MnSn2Te2F2 in P-4m2 was studied in SevenNet-l3i5 (machine-learned potential), where its highest Γ-point phonon frequency of the simulation cell equals 177.5 cm^-1. Within N12-SX, Pd2Se in P63/mmc is found to have a density of states within about 0.2 eV of the Fermi energy of 0.407 states/eV per atom. Within DFT (PBEsol), Cu2AgPTe4 in Aem2 (remark: doubtful: it relaxed to a cell whose proportions differ from the given one's by over 8%) is found to have an E_form of 0.08 eV/atom. Within r2SCAN meta-GGA, diniobium carbide in P-3m1 (+0.75% biaxial strain in the (10-10) plane) is found to have a density of states within about 0.2 eV of the Fermi energy of 0.327 states/eV per atom, an avg. Fermi velocity vF of 3.372 10⁵ m/s, an E_strained − E_unstrained of 2.126 meV/atom and a ⟨σ∥⟩ (tension positive) of 3.148 GPa. Within r2SCAN meta-GGA, Au5CaSi2 in Immm (-1% uniaxial strain along [010]) is found to have a density of states within about 0.2 eV of the Fermi energy of 0.294 states/eV per atom, an E_strained − E_unstrained of 0.879 meV/atom and an applied uniaxial stress (σ > 0 for tension) of -1.535 GPa. Within SCAN, Pb5Te2I6 in C2/m (remark: doubtful: it includes the strain energy of another functional's geometry) is found to have an E_form of -0.67 eV/atom. K3SeO4F in I4/mcm was studied in HSE06 hybrid DFT, where its volume per atom equals 17.5 A^3/atom. Within DFT-LDA, HSbS2 in C2/m is found to have a volume per atom of 19.3 A^3/atom. Within EAM (force field), Cu5Co4 in I4/mmm is found to have an elastic stiffness coefficient c44 of 93.18 GPa, a Poisson's ratio (Voigt–Reuss–Hill average) of 0.303, a speed of sound (longitudinal, polycrystalline) of 4.909 km s⁻¹, an aggregate shear-wave velocity VS of 2.609 km s⁻¹ and a Debye temperature from elastic constants of 384.7 K. bcc rubidium was studied in DFT-LDA, where its volume per atom equals 77.5 A^3/atom. Experiment gives it a volume of 88.37 Å³/atom (77 K, diffraction). Within vdW-DF-C09, FeHgO in C2/m (spins alternating (010) planes) (remark: doubtful: it includes the strain energy of another functional's geometry) is found to have a ΔE relative to the FM-initialized calculation of 11.53 meV per Fe atom. Within DFT (PBEsol), ZnCd2Mg2Te5 in Cm is found to have a directional harmonic mean hole mass ⟨1/mh*⟩⁻¹ of 0.278 mₑ. PtHf3Se8 in P1 (-3% biaxial strain in the (001) plane) was studied in TM, where its calculated energy band gap equals 0.29 eV. Within WC, beta-Ga2O3 in C2/m (remark: doubtful: it includes the strain energy of another functional's geometry) is found to have an E_form of -1.86 eV/atom. Experiment gives it a formation enthalpy of -256 kcal/mol. Within DFT (PBEsol), Hg3ZnSe3Te in Pmm2 is found to have an E_form of -0.26 eV/atom. Within PET-OMat-S (machine-learned potential), RuPd2CoGe8 in C2 is found to have a volume per atom of 16.6 A^3/atom. Ga6P4SbAs in C222 was studied in B3LYP, where its calculated direct gap Eg,dir equals 1.873 eV. CoIr3 in I4/mmm (-1% uniaxial strain along [001]) was studied in HSE12s, where its net magnetic moment μ equals 0.73 Bohr magnetons per atom. La2MgBaO5 in Immm was studied in PBEsol+D3, where its volume per atom equals 15.1 A^3/atom. antifluorite dimagnesium carbide (-2.25% biaxial strain in the (001) plane, other dimensions held) was studied in HSE06 hybrid DFT, where its calculated energy band gap equals 1.36 eV. AlIn6N3As4 in R3m was studied in r2SCAN meta-GGA, where its calculated energy band gap equals 0.00 eV. strontium trisulfide in P-421m was studied in r2SCAN meta-GGA, where its electron effective mass equals 0.65 mₑ. Cd4SSe3 in Pmm2 (on the lattice of Hg4SSe3) was studied in evGW0@r2SCAN, where its calculated energy band gap equals 1.56 eV. Within DFT (PBEsol), Rb2TeSeS4 in P1 is found to have an electron effective mass of 0.87 mₑ.